- AuLaO₂ (P2/c): r²SCAN heat of formation -2.39 eV per atom
- MgCoMn₂ (F4̄3m): LDA (remark: doubtful) V/N 11.5 Å^3/atom
- Al₂Ga₄NSb₅ (Pm): MACE-MPA-0 (machine-learned potential) (remark: without LO-TO splitting) highest phonon wavenumber at q = 0 (without LO–TO splitting) 460 cm^-1
- Co₂MnGe (Fm3̄m), -2% biaxial strain parallel to (111): HSE06 calculated E_gap 0.00 eV [measured: unstrained Co2MnGe (L21 Heusler, Fm-3m): band gap = 0 eV (metallic, no gap)]
- Zr₅RuN₅ (C2/m): PET-OMAD-S (machine-learned potential) G_VRH 102.6 GPa, E_Hill 265.6 GPa, νH 0.295, aggregate compressional wave velocity VP 6.808 km s⁻¹, vt (polycrystal) 3.672 km s⁻¹, θD from elastic constants 526.6 K
- InAlB2P4 (P3m1): PET-MAD-S 1.6 (machine-learned potential) G_VRH 54.25 GPa, E_Hill 137.2 GPa, elastic constant C11 157.2 GPa, elastic constant C12 43.48 GPa, elastic constant C13 58.92 GPa, elastic constant C33 271.7 GPa
- Al₂Si₂O₇ (Fd3̄m): r²SCAN heat of formation -2.87 eV per atom [measured: Al2Si2O7 (metakaolinite): formation enthalpy = -792.7 kcal/mol (298 K)]
- Ni₂Sc₂S₇ (Fd3̄m): GGA-PBEsol average DOS within approximately ±0.4 eV of the Fermi level 0.365 states/eV per atom